Computed values

crystal & symmetry & case & functional & atomic volume [A^3/atom] & experiment \\
\hline
V$_{6}$PtAu & Pm$\bar{3}$ & NSP calculation & r2SCAN & 13.9 & - \\
Ho2Ni2Al & Immm & - & r2SCAN & 18.2 & - \\
C$_{4}$O$_{2}$S$_{4}$ & P2$_{1}$/c & - & r2SCAN+D4 & 16.6 & volume = 17.27 Å³/atom (293 K, diffraction) \\
MnY2H6 & Fm-3m, cubic & - & r2SCAN & 9.2 & - \\
CoF$_{2}$·2H$_{2}$O & Imm2 & - & r2SCAN+U+rVV10 & 7.8 & - \\
CuMn$_{2}$O$_{4}$ & Imma & - & r2SCAN & 10.3 & CuMn2O4 (Fd-3m): volume = 10.25 Å³/atom (diffraction) \\
Li$_{2}$MgZrO$_{4}$ & I$\bar{4}$m2 & - & r2SCAN & 9.9 & - \\
RbRh(SO4)2 & C2/m & - & r2SCAN+rVV10 & 13.7 & - \\
Li$_{4}$AgI$_{5}$ & R3m & - & r2SCAN+rVV10 & 29.3 & - \\
PbTh2O4F2 & Pmmn & - & r2SCAN & 15.5 & - \\
CoZr$_{4}$N$_{4}$ & P4/nmm & - & r2SCAN & 12.1 & - \\
CrRu2O6 & P42/mnm & - & PBEsol & 9.9 & - \\
Rb2KScF6 & I4/m & - & r2SCAN & 18.1 & volume = 18.27 Å³/atom (240 K, diffraction) \\
Lu$_{3}$HgN & Pm$\bar{3}$m & - & r2SCAN & 19.9 & - \\
FeAlNbO$_{6}$ & P1 & - & r2SCAN+U & 11.0 & - \\
InGa$_{4}$BiSb$_{4}$ & I$\bar{4}$ & - & r2SCAN+rVV10 & 30.2 & - \\
CsRb$_{2}$OCl & I4/mcm & - & PBEsol & 31.7 & - \\
V$_{2}$Fe$_{4}$BeSi & P4/mmm & - & PBE & 10.7 & - \\
Na$_{2}$W$_{2}$O$_{7}$ & I$\bar{4}$m2 & - & r2SCAN+U & 13.5 & Na2W2O7 (Cmce): volume = 14.36 Å³/atom (diffraction) \\
Pb$_{2}$Mn$_{7}$O$_{9}$ & Amm2 & - & r2SCAN+U & 15.2 & - \\
KNiAs & Pnma & - & r2SCAN & 25.3 & - \\
vacancy-ordered double perovskite Cs$_{2}$RuBr$_{6}$ & - & - & r2SCAN+rVV10 & 32.8 & - \\
LiLaO$_{2}$ & P2$_{1}$/c & - & HSE06 & 13.0 & - \\
Sb$_{3}$O$_{2}$ClF$_{4}$ & P$\bar{1}$ & - & r2SCAN+rVV10 & 17.5 & - \\